Simulation summary

formula; space group; case; theory; remark; result; observed
M'-LuTaO4; P2/c; -; HSE06@PBE; -; calculated direct gap E_g,dir 6.363 eV; -
tetragonal Sr2TiSnO6; P4/m; -1.5% biaxial strain in the (110) plane; GGA-PBE; -; volume per atom 12.8 Å3/atom; -
orthorhombic HfTi2VO8; Pmmm; -; MACE-MPA-0 (machine-learned potential); -; "isotropic shear modulus μ (Hill approximation) 90.71 GPa; Young's modulus E in the Hill approximation 237.5 GPa"; -
monoclinic W2Mo5CrN8; Pm; -; SevenNet-0 (machine-learned potential); -; enthalpy of formation -0.40 eV per atom; -
PbSnTe2; P4/mmm; +0.75% uniaxial strain along [100]; vdW-DF; -; lowest ω_opt(Γ) (< 0 if imaginary) -53.42 cm⁻¹; -
trigonal InGa2N3; P3m1; +2.4% uniaxial strain along [1-100], other dimensions held; GGA-PBEsol; -; electron effective mass 0.06 m_e; -
trigonal ScAl2BN4; P3m1; -; r²SCAN; -; "lattice parameter along the a axis 3.087 Å; c 9.990 Å; theoretical density 3.338 g/cm3; mean nearest-neighbour distance 1.789 Å"; -
orthorhombic ordered W0.75Mo0.25Se2; Pmm2; -; HSE06@PBE; -; calculated direct gap E_g,dir 1.487 eV; -
monoclinic Ag3In3Bi2; Pm; at 1.5 GPa; LDA; -; volume per atom 22.5 Å3/atom; -
hexagonal Sc2AlB3N6; P-6; on the lattice of Ga2AlB3N6; PBE+D3(BJ); doubtful; harmonic mean of the directional hole effective masses 2.054 m_e; -
tetragonal LiH2N; P4_2/ncm; -; MACE-MPA-0+D3(BJ) (machine-learned potential); -; volume per atom 7.4 Å3/atom; LiH2N (I-4): volume = 8.13 Å³/atom (diffraction)
zinc-blende CdTe; F-43m; -; LAK; -; volume per atom 37.5 Å3/atom; volume = 34.01 Å³/atom (diffraction)
tetragonal ordered Ge0.25Si0.75; P-4m2; -1.5% biaxial strain in the (100) plane; Tersoff (force field); without LO-TO splitting; highest Γ-point phonon frequency 539 cm⁻¹; Ge0.25Si0.75 (diamond-type random alloy, Fd-3m): highest zone-centre phonon = 502 cm⁻¹ (film, 300 K, Raman scattering)
monoclinic PtPdSe4; P2_1/c; +0.5% biaxial strain in the (001) plane; rev-vdW-DF2; -; "elastic strain energy 0.371 meV/atom; average in-plane stress (σ_xx + σ_yy)/2 (tensile > 0) 0.579 GPa"; -
tetragonal Rb2CaH4; I4/mmm; -1% biaxial strain in the (110) plane; r²SCAN; -; "harmonic mean of the directional hole effective masses 1.634 m_e; elastic strain energy 0.699 meV/atom; average in-plane stress (σ_xx + σ_yy)/2 (tensile > 0) -0.443 GPa"; -
rhombohedral ordered AlAs0.25Sb0.75; R3m; +3% biaxial strain in the (0001) plane; r²SCAN; -; volume per atom 29.0 Å3/atom; -
rhombohedral ordered Ge0.125Si0.875; R3m; -; GGA-PBE; doubtful: it includes the strain energy of another functional's geometry; enthalpy of formation 0.01 eV per atom; -
hexagonal MoVS4; P-6m2; -; PBE+D3(BJ); -; "lattice parameter along the a axis 3.143 Å; c 11.81 Å; theoretical density 4.521 g/cm3; mean nearest-neighbour distance 2.369 Å"; -
orthorhombic ordered Sc0.5In0.25Al0.25N; Pmmm; +0.75% biaxial strain in the (001) plane; r²SCAN0; -; calculated energy gap 3.05 eV; -
orthorhombic TiIrO4; Cmmm; -1% uniaxial strain along [001]; GGA-PBEsol; -; volume per atom 10.5 Å3/atom; -
Na2SeO3; P321; -; GGA-PBEsol; -; electron effective mass 1.16 m_e; -
BiSbSTe2; -; 2D sheet, +0.5% biaxial strain in its plane; revPBE; -; "elastic strain energy 0.425 meV/atom; average in-plane stress (tensile positive) 0.404 N/m"; -
orthorhombic hafnium monosilicide; Cmmm; on the lattice of TiSi; MACE-MPA-0 (machine-learned potential); without LO-TO splitting; highest Γ-point phonon frequency 422 cm⁻¹; -
tetragonal bismuth oxysulfide; I4/mmm; -; HSE06@PBE; -; calculated energy gap 1.52 eV; -
rhombohedral Fe2CO; R-3m; spins ferromagnetic; GGA-PBEsol; -; calculated energy gap 0.00 eV; -
orthorhombic sodium cobalt oxide; Pmmn; -; GGA-PBE; -; volume per atom 10.7 Å3/atom; -
hexagonal Sr4Co9In13; P-6m2; -; GGA-PBE; -; volume per atom 21.3 Å3/atom; -
RuCo5; Amm2; -; GGA-PBEsol; -; "near-Fermi-level density of states (DOS, window half-width ≈ 0.2 eV) 1.166 states/eV per atom; spin polarisation in the vicinity of the Fermi level -11.96 %; maximum site-projected spin moment 1.657 μB"; -
rhombohedral ordered Ge1.5Si1.5N4; R-3m; +1.5% biaxial strain in the (0001) plane; GGA-PBE; -; strain component in the direction normal to (0001) -0.381 %; -
CsCl-type rubidium iodide; Pm-3m; +2% biaxial strain in the (001) plane, other dimensions held; r²SCAN; without LO-TO splitting; highest Γ-point phonon frequency 56 cm⁻¹; RbI (Fm-3m): highest zone-centre phonon = 76 cm⁻¹ (film, far-infrared transmission)
tetragonal BaFe2P2; I4/mmm; at 5 GPa; PET-OMat-S (machine-learned potential); -; volume per atom 17.2 Å3/atom; BaFe2P2 (I4/mmm) at ambient pressure: volume = 18.35 Å³/atom (diffraction)
tetragonal Na2NiCl4; I4_1/amd; -; PET-OMat-S (machine-learned potential); -; "elastic tensor component C11 28.19 GPa; elastic tensor component C12 37.27 GPa; elastic tensor component C13 23.06 GPa; elastic tensor component C33 26.97 GPa; elastic tensor component C44 7.27 GPa"; -